LiCa4B3N6 (Im-3m): theory against experiment

Volume. Experiment gives 12.86 Å³/atom (diffraction). Calculations give 12.76 Å³/atom with AFQMC on the volume (with the RPA's size correction), 12.92 Å³/atom with DFT-PBE, 12.7 Å³/atom with DFT-r2SCAN, 12.74 Å³/atom with DFT-HSE06, 12.97 Å³/atom with PET-OMat-S (machine-learned potential), 12.63 Å³/atom with SCAN, 12.56 Å³/atom with PET-OMat-S+D3(BJ) (machine-learned potential), 13.23 Å³/atom with SevenNet-0 (machine-learned potential), 12.45 Å³/atom with DFT-PBEsol, 12.81 Å³/atom with optB88-vdW, 13.09 Å³/atom with BEEF-vdW, 12.81 Å³/atom with SevenNet-l3i5 (machine-learned potential), 12.69 Å³/atom with r2SCAN0 and 12 Å³/atom with DFT (LDA).

Lattice constant a. Measurements give 7.115 Å (cubic). Calculations give 7.045 Å with DFT-PBEsol, 7.085 Å with DFT-r2SCAN and 7.1 Å with DFT-HSE06.

Density. Measurements give 2.615 g/cm³ (cubic, X-ray density). Calculations give 2.633 g/cm³ with DFT-HSE06, 2.65 g/cm³ with DFT-r2SCAN, 2.68 g/cm³ with r2SCAN+rVV10 and 2.6 g/cm³ with DFT-PBE.